Computed values

| Crystal | Space group | Case | Method | Remark | Highest Γ-point phonon frequency [1/cm] | experimental value |
|---|---|---|---|---|---|---|
| In3AlAs2Sb2 | #156 | at a pressure of 6 GPa | DFT-PBEsol | without LO-TO splitting | 357 | - |
| AgInTe2 | R3m | - | DFT-PBEsol | without LO-TO splitting | 179 | AgInTe2 (I-42d): highest zone-centre phonon 168 cm⁻¹ (far-infrared reflectivity) |